Ti<sub>6</sub>Ge<sub>2</sub>Si (P-62m) by HISS+SOC -> volume 15.7 Å³/atom
rock-salt hafnium nitride (Fm-3m) by revTPSS -> volume 11.5 Å³/atom [measured: volume 11.53 Å³/atom (diffraction)]
In<sub>3</sub>Ba (Pm-3m) by r2SCAN meta-GGA -> volume 31.2 Å³/atom
Cu<sub>4</sub>Pt<sub>3</sub> (R3m), at 6 GPa by MEAM (force field) -> volume 13.2 Å³/atom
FeCuBr<sub>2</sub>I<sub>2</sub> (P1), +2% biaxial strain in the (010) plane by r²SCAN+rVV10 (remark: doubtful: it relaxed to a cell whose proportions differ from the given one's by over 8%) -> volume 31.9 Å³/atom
nickel trifluoride (R-3) by DFT (PBEsol) -> volume 10.6 Å³/atom
AuAgZn2 (Fm-3m) by r2SCAN meta-GGA -> volume 15.5 Å³/atom [measured: volume 15.60 Å³/atom (diffraction)]
MgGeO3 (Pbca), -1.5% biaxial strain in the (001) plane by rigid-ion Morse (force field) -> volume 11.8 Å³/atom [measured: unstrained MgGeO3 (C2/c): volume 10.88 Å³/atom (293 K, diffraction)]
Ag5Cu2 (I4/mmm) by MACE-MPA-0 (machine-learned potential) -> volume 16.3 Å³/atom
ZnPdLa<sub>2</sub>O<sub>6</sub> (R-3) by DFT (PBEsol) -> volume 12.2 Å³/atom
Rb2MoBr5I (I4mm) by r2SCAN meta-GGA -> volume 34.9 Å³/atom
CoCrMn<sub>14</sub> (P4/mmm), at 8 GPa by MEAM (force field) -> volume 11.8 Å³/atom
AlIn<sub>3</sub>P<sub>3</sub>As (P3m1) by r2SCAN meta-GGA -> volume 25.0 Å³/atom
shandite-type In<sub>2</sub>Ni<sub>3</sub>Se<sub>2</sub> by r2SCAN meta-GGA -> volume 17.2 Å³/atom
Y<sub>4</sub>Ge<sub>3</sub> (I-43d), at 1.5 GPa by DFT (PBEsol) -> volume 23.4 Å³/atom
FeNb2O6 (P42/mnm) by DFT (PBEsol) -> volume 11.3 Å³/atom [measured: FeNb2O6 (Pbcn): volume 11.43 Å³/atom (diffraction)]